{"compound": "WC-type vanadium nitride", "space_group": "P6̄m2", "method": "GGA-PBEsol", "density of states within about 0.4 eV of the Fermi level [states/eV per atom]": 0.204}
{"compound": "ZrHfGe₂O₈", "space_group": "I4̄", "method": "MACE-MPA-0+D3(BJ) (machine-learned potential)", "formation energy [eV per atom]": -2.8}
{"compound": "Al2Ga2PAs3", "space_group": "Amm2", "method": "GFN1-xTB (tight binding)", "volume [Å³ per atom]": 22}
{"compound": "ZnK₄P₂ (112̄0) surface", "space_group": "R3̄m", "system": "13.9 Å film", "method": "GGA-PBE", "electron affinity [eV]": 1.6}
{"compound": "AlGaP₂", "space_group": "P3m1", "method": "r²SCAN", "lattice constant a [Å]": 3.851, "lattice constant c [Å]": 12.69, "density [g/cm³]": 3.234, "mean distance to the nearest neighbour [Å]": 2.362, "shortest distance between two atoms [Å]": 2.361}
{"compound": "ZnMgO₂", "space_group": "R3̄m", "system": "neutral point defect v_O, 64-atom cell, from the pure elements", "method": "GGA-PBEsol", "formation energy [eV]": 5.1}
{"compound": "PtZrS₂Se₂", "space_group": "Pm", "system": "two-dimensional (2D) nanosheet, 1 layer", "method": "HSE06@PBE", "calculated smallest direct gap [eV]": 1.589}
{"compound": "GaInAu", "space_group": "F4̄3m", "system": "point defect Al_In, 1 in 8", "method": "GGA-PBEsol", "remark": "doubtful", "density of states within about 0.4 eV of the Fermi level [states/eV per atom]": 0.299}
{"compound": "orthorhombic indium monosulfide (010) surface", "space_group": "Pnnm", "system": "5.3 Å film", "method": "GGA-PBEsol", "work function [eV]": 4.6}
{"compound": "Pt₂Sn₂S₇Se", "space_group": "Cm", "system": "two-dimensional (2D) nanosheet, 1 layer", "method": "HSE06@PBE", "remark": "doubtful", "ionization potential [eV]": 6.9}
{"compound": "MoTiS₄", "space_group": "P6̄m2", "system": "point defect I_S (next to 3 Mo), 1 in 16", "method": "PBE+D3(BJ)", "substitution energy [eV]": 1.1}
{"compound": "Ga₃InSe₄", "space_group": "P3m1", "system": "neutral point defect Inᵢ, 32-atom cell", "method": "PBE+D3(BJ)", "calculated widest gap near the Fermi level [eV]": 0.724, "calculated gap between filled and empty levels [eV]": 0.000}
{"compound": "orthorhombic magnesium silicon nitride", "system": "neutral point defect v_Mg, 32-atom cell", "method": "GGA-PBEsol", "calculated widest gap near the Fermi level [eV]": 3.226, "calculated gap between filled and empty levels [eV]": 0.000, "experiment": "undoped MgSiN2 (Pna21): band gap = 5.6 eV (X-ray emission and absorption)"}
{"compound": "Sn₃GeO₈", "space_group": "Pmmm", "system": "point defect N_O (site 4 of 4), 1 in 16", "method": "HSE06@PBE", "calculated widest gap near the Fermi level [eV]": 2.420, "calculated gap between filled and empty levels [eV]": 2.420, "net spin moment of the cell [μB]": 1, "largest spin moment on one atom [μB]": 0.299}
{"compound": "Si2GeN4", "space_group": "P21/m", "method": "GGA-PBEsol", "volume [Å³ per atom]": 11}
{"compound": "Mo₃WTe₃S₂Se₃", "space_group": "Pm", "method": "LDA", "hole mass (harmonic mean over directions) [m_e]": 1.243}
{"compound": "tin dioxide", "space_group": "P3₁21", "method": "PET-OMAD-S (machine-learned potential)", "volume [Å³ per atom]": 16, "experiment": "SnO2 (P42/mnm): volume = 11.92 Å³/atom (diffraction)"}
{"compound": "HPbOBr", "space_group": "Pnma", "system": "(100) surface, 7.3 Å film", "method": "HSE", "calculated band gap [eV]": 3.9}
{"compound": "WTiO4", "space_group": "Imm2", "system": "(100) surface, 4.0 Å film", "method": "r²SCAN", "calculated band gap [eV]": 0.0}
{"compound": "Ge₄S₇Se", "space_group": "R3m", "system": "neutral point defect v_S (site 2 of 3), 24-atom cell, from the pure elements", "method": "MACE-MPA-0 (machine-learned potential)", "formation energy [eV]": 0.6}
{"compound": "Cd4Zn2SSe5", "space_group": "P1", "method": "GGA-PBE", "volume [Å³ per atom]": 27}
{"compound": "Ca₄PSbO (100) surface", "space_group": "I4mm", "system": "11.3 Å film", "method": "GGA-PBEsol", "mean distance to the nearest neighbour [Å]": 2.537, "distance between the film's outermost nuclei [Å]": 9.514, "shortest distance between two atoms [Å]": 2.260}
{"compound": "zirconium titanate", "space_group": "C2/m", "method": "rigid-ion Morse (force field)", "volume [Å³ per atom]": 13}
{"compound": "germanium (001) surface", "space_group": "Cmcm", "system": "6.6 Å film, hydrogen-capped", "method": "r²SCAN", "remark": "doubtful: the k-points may have missed a band edge, or a crossing of bands", "electron affinity [eV]": 3.6}
{"compound": "MoW₂ (001) surface", "space_group": "Fmmm", "system": "6.7 Å film", "method": "GGA-PBEsol", "remark": "doubtful: it includes the strain energy of another functional's geometry", "surface energy [J/m²]": 3.6}
{"compound": "Si₂CGe", "space_group": "P3m1", "method": "r²SCAN+D3(BJ)", "density of states within about 0.4 eV of the Fermi level [states/eV per atom]": 0.227}
{"compound": "TiYSi", "space_group": "P4/nmm", "system": "neutral point defect v_Si, 24-atom cell", "method": "r²SCAN", "density of states within about 0.4 eV of the Fermi level [states/eV per atom]": 0.642, "spin polarisation near the Fermi level [%]": -6.66, "largest spin moment on one atom [μB]": 0.766}
{"compound": "Pb₄SrBa₃", "space_group": "Cm", "method": "r²SCAN", "remark": "doubtful: it includes the strain energy of another functional's geometry", "formation energy [eV per atom]": -0.7}
{"compound": "Al₂GaPAs₂ (010) surface", "space_group": "Imm2", "system": "18.0 Å film", "method": "GGA-PBE", "calculated smallest direct gap [eV]": 1.597}
{"compound": "sodium indium tungstate", "space_group": "P2", "system": "neutral point defect v_O (site 3 of 4), 24-atom cell", "method": "r²SCAN", "calculated widest gap near the Fermi level [eV]": 1.806, "calculated gap between filled and empty levels [eV]": 1.806}
{"compound": "ilmenite-type zinc metagermanate", "space_group": "R3̄", "system": "point defect Ga_Ge, 1 in 8", "method": "GGA-PBE", "substitution energy [eV]": 1.5}
{"compound": "Ge3N4", "space_group": "I-43d", "system": "neutral Ge vacancy, 28-atom cell, N-rich", "method": "GGA-PBEsol", "formation energy [eV]": 8.0}